Crystal & Space group & System & experiment & Method & Result \\
\hline
Cs3Li3As2 & R-3m & - & - & MACE-MPA-0 (machine-learned potential) & atomic volume 35 Å^3/atom \\
TiS & P-62m & - & - & SCAN & DOS near EF (about ±0.2 eV) 0.576 states/eV per atom \\
CsPSSe2 & Immm & -0.8% uniaxial strain parallel to [100] & - & HSE06 & a 7.475 angstrom; b 9.647 angstrom; c 9.898 angstrom; calculated density 3.293 g/cm3; avg. NN distance rNN 2.468 angstrom; d_min(S–first shell) 2.141 angstrom \\
CaO & P6_3/mmc & +1.5% biaxial strain parallel to (0001) & unstrained CaO (Fm-3m): density 3.32 g/cm³ (293 K, approximate) & r²SCAN & a 3.357 angstrom; c 5.788 angstrom; calculated density 3.297 g/cm3; avg. NN distance rNN 2.419 angstrom; d_min(Ca–first shell) 2.419 angstrom; maximum distance from Ca to its first-shell neighbors 2.419 angstrom \\
Sn2TiS3Se3 & P3m1 & - & - & PBEsol+DMFT & largest long-lived d-shell local moment in the paramagnetic state 0.033 μB; largest equal-time local magnetic moment of any d shell 1.430 μB \\
B2 FeSi & - & +2% biaxial strain parallel to (001) & - & LDA & wavenumber of the lowest-lying optical phonon at the Brillouin zone centre (negative if imaginary) 307.5 cm-1 \\
Ba2Y2O5 & C2/m & - & - & AM05 & average electron effective mass 0.69 m_0 \\
LiNaH2S2 & C2 & - & - & r²SCAN & calculated VBM–CBM gap 3.9 eV \\
BiCu3Se4 & P-43m & - & - & r²SCAN & atomic volume 23 Å^3/atom \\
AlSiTe3 & P-31m & - & - & rVV10 & wavenumber of the lowest-lying optical phonon at the Brillouin zone centre (negative if imaginary) 59.03 cm-1 \\
SnZn6O8 & Fm-3m & - & - & optPBE-vdW & average electron effective mass 0.19 m_0 \\
GeS2 & Pna2_1 & - & GeS2 (I-42d): volume 22.88 Å³/atom (diffraction) & LDA & atomic volume 22 Å^3/atom \\
AlLaPAs & R3m & keeping the TlAlPAs lattice & - & MACE-MPA-0+D3(BJ) (machine-learned potential) & wavenumber of the lowest-lying optical phonon at the Brillouin zone centre (negative if imaginary) -59.78 cm-1 \\
InRbS2 & I4/mcm & - & - & AM05 & calculated lowest direct bandgap 2.261 eV \\
Ag2ZnPbSe4 & I-4 & - & - & SevenNet-0 (machine-learned potential) & GH 7.16 GPa; Young's modulus E in the Hill approximation 20.40 GPa; elastic modulus C11 57.70 GPa; elastic modulus C12 45.39 GPa; elastic modulus C13 42.91 GPa; elastic modulus C33 43.80 GPa \\
Nb4C2SnS & P-6m2 & - & - & rVV10 & DOS near EF (about ±0.2 eV) 0.453 states/eV per atom \\